Simulation summary

dicalcium stannate (Ca2SnO4) (Pbam, orthorhombic) / r2SCAN meta-GGA / a-axis lattice constant 5.745 Å / lattice parameter b 9.713 Å / c 3.266 Å; vs measured: a = 5.754, b = 9.702, c = 3.266 Å (diffraction, on the paper's own axes)
BeZn2TeSe2 (Cm, monoclinic) / HSE06 hybrid DFT / elastic-constant Debye temperature TD 292.8 K
NbGa (I41/amd, tetragonal), (001) surface plane, film thickness 4.9 Å / DFT (PBEsol) / E_surf 1.83 J/m2
Sc5S2 (C2/c, monoclinic), (001) surface plane, film thickness 6.2 Å / HSE06 hybrid DFT / E_vac − EF 3.30 eV
epsilon-Fe5Al8 / SCAN+rVV10 / N(E) within ~0.4 eV of EF 0.348 states/eV per atom / spin polarisation near the Fermi level -32.18 % / largest local spin magnetic moment μ_spin 2.138 μB
cobalt sulphate (CoSO4) (Pnma, orthorhombic), substitutional F impurity at the O site (3-fold site), substitution level 1/32 / DFT (PBEsol) (remark: not the ground state) / net spin magnetisation per cell 23 μB / largest local spin magnetic moment μ_spin 2.496 μB
ordered YSc4Al0.5Ga0.5N6 (Cm, monoclinic) / PET-OMat-S+D3(BJ) (machine-learned potential) / shear modulus (VRH average) 130.1 GPa / Young's modulus E in the Hill approximation 320.4 GPa / maximum phonon frequency at Γ (simulation cell) 655.8 cm⁻¹ / mixing energy relative to YSc4GaN6 and YSc4AlN6 in the P3m1 structure -0.229 meV per atom / νH 0.232 / longitudinal wave velocity of the polycrystalline aggregate 8.720 km/s
Ca2RhAl3 (R-3m, rhombohedral), substitutional Ta impurity at the Ca site, substitution level 1/8 / DFT (PBEsol) / substitution energy E_sub 1.23 eV
ordered In0.6Ga0.4As0.6Sb0.4 (F222, orthorhombic) / r2SCAN meta-GGA / a-axis lattice constant 6.115 Å / lattice parameter b 6.115 Å / c 30.71 Å / D_calc 5.508 g/cm^3 / mean nearest-neighbor separation 2.615 Å / mean separation ⟨d⟩ between arsenic and its 4 closest neighbors 2.613 Å
Sn5SiN8 (R-3m) / DFT-LDA (remark: doubtful: it includes the strain energy of another functional's geometry) / formation energy from the elements -0.27 eV/atom
CZGSe (Cu2ZnGeSe4) (Fmm2, orthorhombic) / r2SCAN meta-GGA (remark: doubtful: so small a gap may close between the k-points) / optical transition energy (median) 3.307 eV
PdSnSe3 (C2/m, monoclinic), neutral Sn monovacancy, 30 atoms per supercell / r2SCAN+rVV10 / largest local spin magnetic moment μ_spin 0.476 μB
Hf2S3Te (C2/m), sheet, 2 layers / r2SCAN meta-GGA / calculated E_gap 0.22 eV
Ca2Zn3Al (P63/mmc, hexagonal), (10-10) surface plane, film thickness 9.6 Å / DFT-LDA (remark: doubtful: it includes the strain energy of another functional's geometry) / E_surf 1.26 J/m2
HfZr2MoC4 (P-1), N substituting for C (next to 2 Hf, 1 Mo and 3 Zr), 1 in 16 / r2SCAN+SOC / N(E) within ~0.4 eV of EF 0.315 states/eV per atom
HgPbO3 (R-3, rhombohedral), (11-20) surface plane, film thickness 5.8 Å / DFT-LDA (remark: doubtful: it includes the strain energy of another functional's geometry) / E_surf 0.70 J/m2
Ba3Fe2SnO9 (P-3m1, trigonal) / rMS-RPBEl / magnetic moment 0.53 μB per atom
ordered FeTe0.75Se0.25S (Cm, monoclinic) / r2SCAN meta-GGA / N(E) within ~0.4 eV of EF 0.511 states/eV per atom / mixing energy relative to FeSeS and FeTeS in the P2/m structure 17.20 meV per atom
LaScAgGa (F-43m, cubic) / r2SCAN+SOC / formation energy from the elements -0.42 eV/atom
copper iron tin sulfide (Cu2FeSnS4) (P-42m, tetragonal) / PBEsol+DMFT / max. long-lived d moment (PM state) 3.107 μB / max. instantaneous d moment 3.206 μB
Ag2WSe4 (I-42m) / r2SCAN meta-GGA / calculated minimum direct energy gap 1.468 eV
KCd2Zn2As3 (R-3m), P substituting for As (4-fold site), 1 in 12 / DFT (PBEsol) / substitution energy E_sub -0.04 eV
AmOCl (P4/nmm), (100) surface, 5.9 Å film / r2SCAN meta-GGA (remark: doubtful) / E_vac − EF 3.86 eV
Mg7Au2In (I4/mmm, tetragonal), neutral Mg monovacancy (2-fold site), 50 atoms per supercell / GAM (remark: doubtful: a label or description may not fit the structure that was computed) / N(E) within ~0.4 eV of EF 0.374 states/eV per atom